Computed values

With rev-vdW-DF2, we obtain for hexagonal trifluorophosphine (space group P6_3mc, hexagonal) (at 4 GPa) a volume of 13.5 Å³/atom.

With vdW-DF-cx, we obtain for TiNbN2 (space group P4/mmm) (-0.8% biaxial strain in the (001) plane) a volume of 10.1 Å³/atom.

Experiment gives CClN (Pmmn) at ambient pressure a volume of 21.63 Å³/atom (diffraction). Calculations on tetragonal CClN (space group I4mm, tetragonal) (at 1.5 GPa) with BLYP+D3 yield a volume of 19.9 Å³/atom.

Calculations on Na3Ba3Sb2Bi (space group P-62m) with DFT-HSE06 yield a volume of 35.9 Å³/atom.

With DFT-PBEsol, we obtain for rhombohedral Cu2Ta2C (space group R-3m, rhombohedral) a volume of 13.3 Å³/atom.

Calculations on Fe2MnPd (space group Fm-3m) with MS-PBEl yield a volume of 13.2 Å³/atom.

With DFT-PBEsol, we obtain for trigonal SnSi5 (space group P-3m1, trigonal) a volume of 21.8 Å³/atom.

Calculations on cubic Ni2SiGe (space group Fm-3m, cubic) (at 8 GPa) with DFT-PBEsol yield a volume of 11.3 Å³/atom.